First-principles data

When In<sub>4</sub>PAs<sub>3</sub> in P-43m ([111] axis strained by +1.6%, remaining dimensions unchanged) is calculated with HSE06, the calculated lowest direct bandgap is 0.303 eV. When Al<sub>3</sub>BiO<sub>6</sub> in R3 is calculated with PBE0, the calculated lowest direct bandgap is 4.707 eV. We ran PBE on InOF (indium oxyfluoride) in Fddd (+2.25% shear deformation between [100] and [010]) and found that its calculated lowest direct bandgap is 1.548 eV. When perovskite cadmium titanate in Pnma is calculated with r²SCAN, the calculated lowest direct bandgap is 2.630 eV. Experiment gives it a band gap of 2.8 eV (powder, diffuse reflectance). We ran PBE0 on Ga<sub>2</sub>InAs<sub>3</sub> in P3m1 and found that its calculated lowest direct bandgap is 1.324 eV. When Zn<sub>4</sub>SeTe<sub>3</sub> in R3m (-1.5% [0001] uniaxial strain) is calculated with PBEsol+D3, the calculated lowest direct bandgap is 0.775 eV. When rutile SnO2 in P42/mnm (+2.4% biaxial strain in the (001) plane) is calculated with PBEsol, the calculated lowest direct bandgap is 0.688 eV. Experimentally, unstrained SnO2 (P42/mnm) has a band gap of 3.5 eV (approximate). We ran PBE0@PBE on Sn<sub>3</sub>GeSi<sub>2</sub>N<sub>8</sub> in Pm (+1.6% equibiaxial strain in (010), other strain components zero) and found that its calculated lowest direct bandgap is 2.850 eV. We ran rVV10 on PdHfS<sub>4</sub> in P2/m (remark: doubtful: the gap is so narrow that the bands may be crossed or inverted) and found that its calculated lowest direct bandgap is 0.464 eV. We ran PBE+D3 on wurtzite GaP in P63mc and found that its calculated lowest direct bandgap is 1.327 eV. When GaP (P63mc) is measured, the band gap is 2.19 eV (nanostructure, film, 10 K, photoluminescence excitation). When BN (boron nitride) in Fmm2 (under biaxial strain of -3.6% in the (010) plane) is calculated with GFN1-xTB (tight binding), the calculated lowest direct bandgap is 4.143 eV. As measured, BN (hexagonal layered, P63/mmc) has a smallest direct gap of 6.36 eV (film, 300 K, photocurrent excitation spectroscopy). When TiGeSiO<sub>6</sub> in P2 (under biaxial strain of -2% in the (001) plane) is calculated with HSE06, the calculated lowest direct bandgap is 6.191 eV. We ran B3PW91 on HgSe in F-43m (on the lattice of HgS) and found that its calculated lowest direct bandgap is 0.452 eV. Experimentally, unstrained HgSe (F-43m) has a band gap of 0.0 eV (zero-gap material). When SnHfS<sub>4</sub> in P-3m1 is calculated with GW (G0W0 from LDA), the calculated lowest direct bandgap is 2.529 eV. We ran GW (G0W0 from PBE) on TiHf<sub>3</sub>O<sub>8</sub> in P2/m and found that its calculated lowest direct bandgap is 4.057 eV. We ran HSE06 on SnRbCsBr<sub>6</sub> in F-43m and found that its calculated lowest direct bandgap is 2.438 eV. We ran WC on Mg3ZnTe4 in P-43m (-1% biaxial strain in the (111) plane) and found that its calculated lowest direct bandgap is 1.685 eV. We ran GW (G0W0 from PBE) on HfSiO<sub>4</sub> (hafnium silicate) in I-4m2 (under biaxial strain of -1.5% in the (001) plane) and found that its calculated lowest direct bandgap is 6.156 eV. When NaRb3H4 in Pmmm (-0.5% uniaxial strain along [010]) is calculated with HSE06@PBE, the calculated lowest direct bandgap is 3.340 eV. We ran PBEsol on Ti<sub>2</sub>PbSiO<sub>8</sub> in P3m1 (under an applied pressure of 2 GPa) and found that its calculated lowest direct bandgap is 1.841 eV. When Bi<sub>2</sub>Mg<sub>2</sub>Ca in P-3m1 (under biaxial strain of +1% in the (0001) plane) is calculated with PBEsol, the calculated lowest direct bandgap is 0.374 eV. When HfZrO<sub>4</sub> (HZO) in P-4m2 (+1.6% equibiaxial strain in (001), other strain components zero) is calculated with PW91, the calculated lowest direct bandgap is 4.130 eV. We ran r²SCAN on Al<sub>4</sub>As<sub>3</sub>Sb in Cm and found that its calculated lowest direct bandgap is 1.540 eV. When AlInP<sub>2</sub> in P-4m2 (under biaxial strain of -1% in the (001) plane) is calculated with GW (G0W0 from PBE), the calculated lowest direct bandgap is 2.049 eV. In the lab, In0.5Al0.5P (zincblende random alloy, F-43m) shows a smallest direct gap of 2.6 eV (film, low-temperature optical absorption).